SrCaHfAlO6 [F-43m]; DFT (PBE); mean atomic volume 12 A^3/atom
Ta7Co6 mu phase; RPBE; ΔEf -0.2 eV/atom
CuO [P42/mmc], -0.75% biaxial strain in the (001) plane; DFT-LDA; calculated VBM–CBM gap 0.0 eV
MnPdOSe [Cm]; DFT (PBEsol); near-Fermi-level density of states (DOS, window half-width ≈ 0.4 eV) 0.538 states/eV per atom; maximum atom-resolved spin moment 3.013 μ_B
Pb2HfTiS6 [Pmm2]; DFT (PBE); ΔEf -1.0 eV/atom
ordered In0.2Al0.8P [R3m], -1% uniaxial strain along [0001]; DFT (PBEsol); hole effective mass (harmonic mean over directions) 0.361 m0; energy relative to the unstrained structure 0.909 meV per atom; stress along the uniaxial loading direction (positive for tension) -1.361 GPa
ordered ZnSe0.4Te0.6 [R3m], -3.6% biaxial strain in the (0001) plane, other dimensions held; DFT (PBEsol); energy relative to the unstrained structure 30.87 meV per atom; average in-plane stress (tensile positive) -5.615 GPa
Y3Sc2InN6 [P2/m]; PET-OMat-S+D3(BJ) (machine-learned potential); lowest ω_opt(Γ) (< 0 if imaginary) 100.0 cm-1
Nb2AlC MAX phase [P63/mmc], at 12 GPa; DFT (PBE) (remark: without LO-TO splitting); highest Γ-point phonon frequency 670 cm-1
gallium monosulfide, ultrathin sheet, +1.2% biaxial strain in its plane; DFT (r2SCAN) (remark: without LO-TO splitting); highest Γ-point phonon frequency 365 cm-1
Li4InVO6 [Cm], -0.5% biaxial strain in the (001) plane; DFT (PBEsol); cell parameter a 5.565 angstrom; length of lattice vector b 9.885 angstrom; cell parameter along the c axis 4.995 angstrom; crystal density 3.499 g/cm^3; average nearest-neighbor distance 1.805 angstrom; shortest center-to-vertex distance in the O coordination polyhedron 1.696 angstrom
MoAg [Cmmm]; TPSS (remark: doubtful: it relaxed to a cell whose proportions differ from the given one's by over 8%); mean atomic volume 16 A^3/atom
Hg4S2SeTe [Pmmm]; PET-OMAD-S (machine-learned potential); ΔEf 0.0 eV/atom
CoPd [R-3m], on the lattice of CoCu; optB88-vdW; magnetic moment per atom 1.0 μ_B/atom; vs experiment: unstrained CoPd (alloy, Fm-3m): saturation moment per atom = 1.165 μB (magnetic induction)
ordered W0.5Mo0.5O3 [Amm2]; GW (G0W0@PBE); calculated Eg^dir 2.665 eV
Ga3AlN2P2 [Cmm2]; MACE-MPA-0 (machine-learned potential) (remark: without LO-TO splitting); highest Γ-point phonon frequency 445 cm-1